Calculated properties

## Sr3TiO5 [Pmmn, No. 59], without spin polarization
r²SCAN+rVV10 results
formation energy: -3.3 eV/atom

## MnAu2 [I4/mmm]
r2SCAN results
shear modulus: 33 GPa
Young's modulus: 91 GPa

## cubic GaAs
r²SCAN+rVV10 results
density: 5.34 g/cm³
energy above competing phases: -441 meV/atom
cohesive energy: 3.49 eV/atom
expt.: density 5.32 g/cm³ (zincblende, 300 K), cohesive energy 156 kcal/mol (four-coordinate structure)

## Sc3MgCo2 [R-3m]
r2SCAN results
shear modulus: 36 GPa
Young's modulus: 92 GPa

## orthorhombic SiSe2(010) [Ibam, No. 72]
r²SCAN+rVV10 results
surface energy: 0.1 J/m2

## Ca2IrIn8 [P4/mmm], (113) surface
r2SCAN results
work function: 3.9 eV

## Mg3NF3 [Pm-3m, No. 221]
r2SCAN results
volume: 11 Å³/atom
expt.: volume 10.71 Å³/atom (diffraction)

## Ni2MnGa(213) [I4/mmm, No. 139]
r2SCAN results
surface energy: 1.9 J/m2

## MgHf2N3 [Pnma]
r2SCAN results
theoretical band gap: 0.0 eV

## Li2MgGeO4 [Pc, No. 7]
r2SCAN results
bulk modulus: 86 GPa

## ZnBeTe2 [P-4m2, No. 115]
r²SCAN+rVV10 results
volume: 25 Å³/atom

## Ruddlesden–Popper Sr3V2O7
r2SCAN results
bulk modulus: 159 GPa

## Al4GeO8 [C2/m, No. 12]
the RPA on formation and cohesion (on r²SCAN's orbitals) results
cohesive energy by the RPA: 5.84 eV per atom
formation energy by the RPA: -3.04 eV per atom

## CaZnPb [P63/mmc]
r2SCAN results
volume: 26 Å³/atom

## HfZr2N4 [Cmcm, No. 63]
HSE06 results
volume: 12 Å³/atom

## AgCrS2 [R3m]
r2SCAN results
density: 5.07 g/cm³
energy above competing phases: 13 meV/atom
cohesive energy: 3.80 eV/atom

## Ba2NbVO6 [I4/mmm], (114) surface
r2SCAN results
surface energy: 1.2 J/m2

## MgVO3 [Pnma, No. 62]
r²SCAN+U results
volume: 10 Å³/atom
expt.: MgVO3 (Cmmm): volume 13.88 Å³/atom (diffraction)

## Ca2GaSbN4 [Pmn2_1, No. 31]
derived from r²SCAN and from the RPA on the volume (on r²SCAN's orbitals) results
shrinkage by the RPA: -0.4 %

## SrCu2Se2 [P-3m1, No. 164]
r2SCAN results
formation energy: -1.0 eV/atom

## Na2Te2 [P63/mmc]
HSE06 results
theoretical band gap: 1.0 eV

## Zr2CN [R-3m]
r2SCAN results
shear modulus: 180 GPa
Young's modulus: 435 GPa

## wolframite NiWO4, start: r²SCAN
spin-polarised G0W0@r²SCAN results
margin from the conduction edge up to the lowest empty d level by G0W0 from r2SCAN: 0.00 eV

## MnPt3Cu4 [Immm]
r2SCAN results
remark: the magnetic order is undecided
net magnetic moment: 0.0 μB/atom